{"formula": "ordered ZnS0.25Te0.75", "sg": "P3m1, #156", "xc": "Stillinger-Weber (force field)", "remark": "without LO-TO splitting", "ω_max(Γ) [cm-1]": 403}
{"formula": "Hf-Cr-Mn compound Hf2Cr3Mn", "sg": "R-3m, #166", "case": "under uniaxial strain of +1.2% in the [11-20] direction", "xc": "PET-OMat-S (machine-learned potential)", "remark": "without LO-TO splitting", "ω_max(Γ) [cm-1]": 342}
{"formula": "CuAlSe2", "sg": "Pm", "case": "at 0.5 GPa", "xc": "HSE06+D3(BJ)", "remark": "without LO-TO splitting", "ω_max(Γ) [cm-1]": 388}
{"formula": "Ti-Zn-Ga compound Ti2ZnGa3", "sg": "R-3m, #166", "xc": "PET-MAD-S 1.6 (machine-learned potential)", "remark": "without LO-TO splitting", "ω_max(Γ) [cm-1]": 348}
{"formula": "BiSeBr", "sg": "P63mc, #186", "xc": "vdW-DF-cx", "remark": "without LO-TO splitting", "ω_max(Γ) [cm-1]": 192, "experimental value": "BiSeBr (Pnma): highest zone-centre phonon 180 cm⁻¹ (film, Raman)"}
{"formula": "Hf4Si3GeS4", "sg": "I-42m", "xc": "r²SCAN+rVV10", "remark": "without LO-TO splitting", "ω_max(Γ) [cm-1]": 394}
{"formula": "Y2Al2Se (yttrium aluminum selenide)", "sg": "R-3m, #166", "xc": "PET-OMat-S (machine-learned potential)", "remark": "without LO-TO splitting", "ω_max(Γ) [cm-1]": 437}
{"formula": "Al2CTe", "sg": "I-42d, #122", "xc": "PBEsol", "remark": "without LO-TO splitting", "ω_max(Γ) [cm-1]": 726}
{"formula": "ordered Mg0.75Zn0.25O", "sg": "Pm-3m, #221", "xc": "PBEsol", "remark": "without LO-TO splitting", "ω_max(Γ) [cm-1]": 517}
{"formula": "ordered Hf0.75Zr0.25S2", "sg": "P-3m1, #164", "xc": "LDA", "remark": "without LO-TO splitting", "ω_max(Γ) [cm-1]": 340}
{"formula": "K-Pb-Sn-Bi compound K2PbSnBi2", "sg": "P3m1, #156", "xc": "PBEsol", "remark": "without LO-TO splitting", "ω_max(Γ) [cm-1]": 146}
{"formula": "ordered In0.2Ga0.4Al0.4P", "sg": "Imm2, #44", "xc": "r²SCAN", "remark": "without LO-TO splitting", "ω_max(Γ) [cm-1]": 455}
{"formula": "Cd2SSe", "sg": "I41/amd", "case": "+1.5% biaxial strain in the (001) plane, other dimensions held", "xc": "r²SCAN", "remark": "without LO-TO splitting", "ω_max(Γ) [cm-1]": 239}
{"formula": "BaPtWO6 (barium platinum tungsten oxide)", "sg": "P312, #149", "xc": "r²SCAN", "remark": "without LO-TO splitting", "ω_max(Γ) [cm-1]": 762}
{"formula": "HfMo2NbN4", "sg": "Pmm2", "xc": "PET-OMat-S (machine-learned potential)", "remark": "without LO-TO splitting", "ω_max(Γ) [cm-1]": 640}
{"formula": "Ca2Co2BSi", "sg": "Immm, #71", "case": "(100) in-plane biaxial strain of -2%", "xc": "PET-OMAD-S (machine-learned potential)", "remark": "without LO-TO splitting", "ω_max(Γ) [cm-1]": 849}